Calculated properties

Formula	Symmetry	Case	Functional	Remark	Result	observed
Fe$_2$GaO$_9$Sr$_3$	P$\bar{3}$m1	Zn$_{Fe}$ defect, 1 in 6	DFT (r2SCAN)	-	length of lattice vector a 5.420 Å; c 6.652 Å; average of the 6 shortest interatomic distances from the doping site 2.033 Å; relative change in volume per atom 0.534 %	-
Al$_2$Ga$_3$InN$_6$	P2	-	DFT (r2SCAN)	-	length of lattice vector a 4.541 Å; b lattice parameter 4.540 Å; c 7.179 Å	-
In4Se3S	R3m	Sn substituting for In (site 1 of 4), 1 in 16	r²SCAN+D3(BJ)	-	length of lattice vector a 3.999 Å; c 50.23 Å; average of the 4 shortest interatomic distances from the doping site 2.761 Å; relative change in volume per atom 0.875 %	-
Ge3Bi12SiTe20	P31m	-	r²SCAN+rVV10	-	length of lattice vector a 7.514 Å; c 23.94 Å	-
MoNi5	F-43m	V substituting for Mo, 25% V	DFT (r2SCAN)	-	length of lattice vector a 6.459 Å; average of the 16 shortest interatomic distances from the doping site 2.704 Å; relative change in volume per atom -0.526 %	-
NbS$_6$Se$_2$W$_3$	P3m1	Cl$_{Se}$ defect (site 2 of 2), 1 in 8	r²SCAN+D3(BJ)	-	length of lattice vector a 3.235 Å; c 24.92 Å; average of the 3 shortest interatomic distances from the doping site 2.508 Å; relative change in volume per atom -0.581 %	-
CrPtPdNi	F222	Co substituting for Cr, 1 in 8	DFT-PBEsol	-	length of lattice vector a 5.340 Å; b lattice parameter 5.336 Å; c 7.313 Å; average of the 12 shortest interatomic distances from the doping site 2.640 Å; relative change in volume per atom -0.376 %	-
A15 Cr3Pt	Pm-3n	Sn substituting for Pt, 25% Sn	DFT (r2SCAN)	-	length of lattice vector a 4.672 Å; average of the 12 shortest interatomic distances from the doping site 2.677 Å; relative change in volume per atom 2.281 %	-
IrRh3Cu3	P63/m	-	DFT (r2SCAN)	-	length of lattice vector a 6.960 Å; c 4.336 Å	-
Ag$_3$InMg$_4$	P4/mmm	-	DFT (r2SCAN)	-	length of lattice vector a 4.676 Å; c 6.971 Å	-
Ti10VSb5	C2	-	DFT (r2SCAN)	-	length of lattice vector a 11.74 Å; b lattice parameter 10.49 Å; c 5.284 Å	-
Mo$_2$TaW	-	(010) film, about 9 Å thick (on the ordered crystal's own axes)	DFT-PBEsol	-	length of lattice vector a 3.169 Å; b lattice parameter 8.935 Å; ⟨d$_{NN}$⟩ 2.683 Å; vertical distance between the top and bottom atoms 6.762 Å	-
CaMg2CdSe4	I4/mmm	-	DFT-PBEsol	-	length of lattice vector a 5.648 Å; c 11.18 Å; theoretical density 4.816 g/cm^3; ⟨d$_{NN}$⟩ 2.771 Å; Se–neighbour distance averaged over the 6 closest atoms 2.814 Å	-
AlLuSeTe$_3$Zn	P1	-	hybrid DFT (HSE06)	-	length of lattice vector a 5.949 Å; b lattice parameter 5.983 Å; c 7.660 Å; theoretical density 5.273 g/cm^3; ⟨d$_{NN}$⟩ 2.562 Å; Al–neighbour distance averaged over the 4 closest atoms 2.575 Å	-
CdZnSSe	Pm	Bi substituting for S (site 1 of 4), 25% Bi	DFT (r2SCAN)	-	length of lattice vector a 7.262 Å; b lattice parameter 3.973 Å; c 13.94 Å; average of the 4 shortest interatomic distances from the doping site 2.786 Å; relative change in volume per atom 4.837 %	-
AlAsCdS	R3m	-	hybrid DFT (HSE06)	-	length of lattice vector a 4.064 Å; c 20.08 Å; theoretical density 4.274 g/cm^3; ⟨d$_{NN}$⟩ 2.403 Å; Al–neighbour distance averaged over the 4 closest atoms 2.422 Å	-
I$_3$Ru	P6$_3$/mcm	-	r²SCAN+D3(BJ)	-	length of lattice vector a 7.000 Å; c 6.157 Å	a = 6.982, c = 6.231 Å (powder)
CrCo5	Cm	-	DFT-PBEsol	doubtful	length of lattice vector a 8.956 Å; b lattice parameter 2.461 Å; c 5.778 Å; theoretical density 9.328 g/cm^3; ⟨d$_{NN}$⟩ 2.416 Å; conventional unit cell angle β 104.3 deg	-
CsGdMnSe$_3$	Cmcm	-	DFT-PBEsol	not the ground state	length of lattice vector a 4.187 Å; b lattice parameter 15.73 Å; c 10.99 Å	a = 4.236, b = 15.761, c = 11.138 Å (153 K, diffraction, on the paper's own axes)
B1 OZn	-	Fe$_{Zn}$ defect, 1 in 16	DFT (r2SCAN)	-	length of lattice vector a 4.277 Å; relative change in volume per atom 0.664 %	-
ordered NbS$_{0.5}$Se$_{1.5}$	P$\bar{6}$m2	-	r²SCAN+D3(BJ)	-	length of lattice vector a 3.425 Å; c 25.46 Å	-
β-Lu$_2$O$_7$Si$_2$	-	Li$_{Si}$ defect, 1 in 6	hybrid DFT (HSE06)	-	length of lattice vector a 6.751 Å; b lattice parameter 8.882 Å; c 4.857 Å; average of the 4 shortest interatomic distances from the doping site 1.801 Å; relative change in volume per atom 2.541 %	-
Ge$_4$Ir$_3$Pt	Pm	-	DFT (r2SCAN)	-	length of lattice vector a 5.574 Å; b lattice parameter 3.594 Å; c 6.297 Å	-
Ag$_3$Ga$_2$Zn$_3$	C2/m	-	DFT (r2SCAN)	-	length of lattice vector a 17.36 Å; b lattice parameter 3.459 Å; c 4.328 Å; theoretical density 8.432 g/cm^3; ⟨d$_{NN}$⟩ 2.628 Å; conventional unit cell angle β 92.82 deg	-
Al$_2$Ga$_3$N$_2$P$_3$	I$\bar{4}$m2	-	DFT (r2SCAN)	-	length of lattice vector a 3.587 Å; c 24.94 Å	-
1T-Se$_2$Ti	P$\bar{3}$m1	Nb$_{Ti}$ defect, 1 in 9	r²SCAN+D3(BJ)	-	length of lattice vector a 3.526 Å; c 6.076 Å; average of the 6 shortest interatomic distances from the doping site 2.582 Å; relative change in volume per atom 0.046 %	-
CrFeGaMn	F$\bar{4}$3m	-	DFT-PBEsol	-	length of lattice vector a 5.618 Å	-
HfNiRh$_4$Zn$_2$	P4/mmm	-	DFT-PBEsol	-	length of lattice vector a 4.271 Å; c 6.036 Å	-
CrMn2Pt	P4/mmm	-	DFT-PBEsol	doubtful	length of lattice vector a 3.699 Å; c 3.605 Å	-
Pt$_3$RhSi$_4$Sr$_2$	P$\bar{4}$m2	Eu$_{Sr}$ defect, 1 in 8	DFT-PBEsol	-	length of lattice vector a 4.174 Å; c 10.10 Å; average of the 16 shortest interatomic distances from the doping site 3.223 Å; relative change in volume per atom -0.454 %	-
CuAl2-type NiTa$_2$	-	-	DFT (r2SCAN)	-	length of lattice vector a 6.188 Å; c 4.842 Å	a = 6.197, c = 4.86 Å (diffraction)
stannite Cu$_2$Se$_4$SnZn	-	Mn$_{Cu}$ defect, 1 in 8	DFT-PBEsol	-	length of lattice vector a 5.709 Å; c 11.33 Å; average of the 4 shortest interatomic distances from the doping site 2.471 Å; relative change in volume per atom 1.592 %	-